Computed values

When rock-salt zirconium mononitride [Fm-3m] is calculated with PET-OMAD-S (machine-learned potential), the average volume per atom is 11.8 A^3/atom. In experiments on it, the volume is 11.99 Å³/atom (diffraction).
When rock-salt CaTe [Fm-3m] (at 1 GPa) is calculated with DFT (LDA), the electron band mass is 0.29 m_0.
We ran Stillinger-Weber (force field) on zinc-blende CdS [F-43m] (+2.4% uniaxial strain along [111]) and found that its energy difference ΔE with respect to the unstrained lattice is 4.886 meV/atom and its longitudinal stress in uniaxial tension (+) or compression (−) is 2.623 GPa.
When B2 AuMg is calculated with DFT (r2SCAN), the average DOS within approximately ±0.2 eV of the Fermi level is 0.259 states/eV per atom, the avg. Fermi velocity vF is 13.65 10⁵ m/s, the directionally averaged bare plasma frequency is 8.968 eV and the directionally averaged resistivity–mean free path product is 8.900 10⁻¹⁶ Ω m².